| formula | symmetry | case | functional | volume [Å³ per atom] | lab value |
|---|---|---|---|---|---|
| MgCo2B2 | I4/mmm | no spin | r2SCAN meta-GGA | 10 | - |
| Cu8Ga7RhO16 | P1 | - | r2SCAN meta-GGA | 12 | - |
| W2N | P63/mmc | - | r2SCAN meta-GGA | 12 | - |
| monoclinic yttrium oxide | - | - | HSE06 hybrid DFT | 14 | Y2O3 (Ia-3): volume 15.07 Å³/atom (298 K, diffraction) |
| ordered Ag2Mg0.875Cd0.125O4 | I-4 | - | HSE06 hybrid DFT | 12 | - |
| ordered InSb0.125As0.875 | F-43m | - | r²SCAN+rVV10 | 29 | - |
| NdLu2Ni9 | R-3m | - | r2SCAN meta-GGA | 14 | - |
| AgCuHgGeTe4 | I-4 | - | r²SCAN+rVV10 | 30 | - |